Calculated properties

monoclinic vanadium molybdenum niobium sulfide VMoNbS6 (space group #8), +1% biaxial strain parallel to (001) by HSE06+D3(BJ) → strain energy 3.057 meV atom⁻¹, avg. in-plane stress (+ = tension) 2.897 GPa
tetragonal CNTiV (space group #109) by DFT-PBEsol → bulk modulus B 304 GPa
tetragonal Zn-Rh compound ZnRh3 (space group #139) by DFT-PBEsol → in-plane ρλ product 9.465 10⁻¹⁶ Ω m², ρ0 × λ (∥ c) 14.06 10⁻¹⁶ Ω m²
fcc Pd by DFT-PBEsol → V/N 15 Å^3/atom; vs experiment: volume = 14.75 Å³/atom (diffraction)
cubic Sr-Sn compound Sr2Sn (space group #225), under an applied pressure of 2 GPa by DFT-HSE06 → theoretical energy band gap 0.8 eV
SrCaO2 (space group R-3m), -4.5% biaxial strain in the (11-20) plane, other dimensions held by DFT-PBEsol → strain energy 55.61 meV atom⁻¹, avg. in-plane stress (+ = tension) -14.10 GPa
tetragonal AsLa2Te (space group #123), fixed La2AsSe cell by AM05 (remark: without LO-TO splitting) → highest Γ-point phonon frequency 211 cm^-1
monoclinic cadmium bromide CdBr3 (space group #5) by WC (remark: doubtful: it includes the strain energy of another functional's geometry) → heat of formation -0.7 eV atom⁻¹
cubic Ta-Co-Ga compound TaCo2Ga (space group #225), -1.2% biaxial strain parallel to (001) by DFT-HSE06 (remark: without LO-TO splitting) → highest Γ-point phonon frequency 247 cm^-1
monoclinic As4Ge2K3Rb (space group #8), -1% uniaxial deformation along [100] by DFT-r2SCAN → lowest zone-centre optic mode frequency (negative when imaginary) 59.29 cm^-1
tetragonal ordered Mg0.25Zn0.75Te (space group #115) by GW (G0W0@r2SCAN) → theoretical energy band gap 2.6 eV; vs experiment: Mg0.25Zn0.75Te (alloy, F-43m): band gap = 2.4 eV (UV-vis-NIR transmittance)
trigonal PtS3SeTa (space group #156) by RPA@r2SCAN → heat of formation -0.7 eV atom⁻¹
BaCaS2 (space group R-3m) by DFT-PBEsol → V/N 27 Å^3/atom
monoclinic Hf-Fe-Co-Pt compound Hf3FeCo2Pt6 (space group #12) by HISS (remark: doubtful) → V/N 16 Å^3/atom
cubic V-Fe-W compound V4FeW3 (space group #229), +5.4% shear, axes [110] and [001] by PET-OMAD-S (machine-learned potential) → lowest zone-centre optic mode frequency (negative when imaginary) 135.4 cm^-1
tetragonal strontium bismuth oxide Sr5Bi2O2 (space group #123) by MACE-MPA-0 (machine-learned potential) → bulk modulus B 43 GPa
orthorhombic CdCs2La2S6Zn (space group #38) by DFT-PBEsol → lowest zone-centre optic mode frequency (negative when imaginary) 32.31 cm^-1, average high-frequency dielectric constant 4.854, directionally averaged long-wavelength refractive index 2.203
rhombohedral Ba-Sr-Pt-Zn compound BaSrPtZn (space group #160) by r2SCAN+D3(BJ)-ATM → V/N 35 Å^3/atom
L11 CuNi by HISS → theoretical energy band gap 0.0 eV
orthorhombic Hg2S2Se2Ti (space group #42) by DFT-PBEsol → bulk modulus B 26 GPa
RbBrF2 (space group P63/mmc) by vdW-DF3-opt2 → V/N 27 Å^3/atom
PbMg3SeTe3 (space group Pmm2) by DFT (LDA) → average electron effective mass 0.43 m₀
orthorhombic calcium tin selenide CaSn2Se3 (space group #71) by DFT-r2SCAN → V/N 27 Å^3/atom
tetragonal Zn-Sc-Os compound Zn3Sc2Os (space group #123) by r2SCAN+SOC (remark: doubtful) → electronic density of states near the Fermi level (within about 0.2 eV) 0.333 states/eV per atom
orthorhombic magnesium cadmium zinc selenide Mg2CdZnSe4 (space group #38) by MACE-MPA-0 (machine-learned potential) → heat of formation -1.0 eV atom⁻¹
Mg5SSe4 (space group Immm) by DFT-PBEsol → ε(0) 18
trigonal Ru-Ir-Ni compound Ru3IrNi2 (space group #156) by DFT-HSE06 → heat of formation 0.1 eV atom⁻¹
Pd2FeAu (space group P4/mmm) by PBEsol+SOC → net magnetic moment μ 0.9 μB/atom
cubic ordered Mg0.25Zn0.75O (space group #215), under an applied pressure of 8 GPa by HSE06+BSE → n_BSE(589 nm) 2.079
monoclinic ordered Ge0.25Si0.75 (space group #10), -1% biaxial strain parallel to (010) by PET-OMat-S (machine-learned potential) → V/N 21 Å^3/atom
trigonal hafnium tungsten carbide Hf2WC3 (space group #164) by WC → electronic density of states near the Fermi level (within about 0.2 eV) 0.243 states/eV per atom
cubic lithium antimonide Li3Sb (space group #225) by DFT (LDA) → V/N 16 Å^3/atom; vs experiment: volume = 17.64 Å³/atom (diffraction)